Crystal; Space group; System; measured; Theory; Result
Cu3Au-type HfRh3; -; -; -; r2SCAN; E_form -0.78 eV atom⁻¹
Ti2MoAl5; P4/mmm; -; -; PET-OMAD-S (machine-learned potential); incompressibility 122 GPa
antifluorite rubidium sulphide; Fm-3m; +1.6% biaxial strain parallel to (001), zero out-of-plane strain; -; PBE0@PBE; theoretical smallest direct gap 4.060 eV
ScAlN2; P4/mmm; -; -; LDA; "transverse elastic wave velocity in the polycrystal 6.622 km s⁻¹; elastic Debye temperature θD 1019 K"
tantalum phosphide (TaP); I41md; P = 2 GPa; -; PET-OMAD-S (machine-learned potential); "Hill-averaged shear modulus GH 111.0 GPa; Young's modulus (Voigt–Reuss–Hill average) 283.2 GPa; elastic constant C11 348.9 GPa; elastic constant C12 177.2 GPa; elastic constant C13 145.2 GPa; elastic constant C33 280.8 GPa"
Pt2Si; I4/mmm; at 3 GPa; Pt2Si (I4/mmm): resistivity 35.2 μΩ cm (film, 295 K, four-point probe); PBEsol; resistivity ρ at 300 K 4.1 uOhm cm
GeSi3; P-4m2; -0.8% biaxial strain in the (001) plane; -; r2SCAN; εzz (z normal to the (001) plane) 0.577 %
GaAlSb2; P-4m2; -; -; PBEsol; "transverse elastic wave velocity in the polycrystal 2.482 km s⁻¹; elastic Debye temperature θD 267.4 K"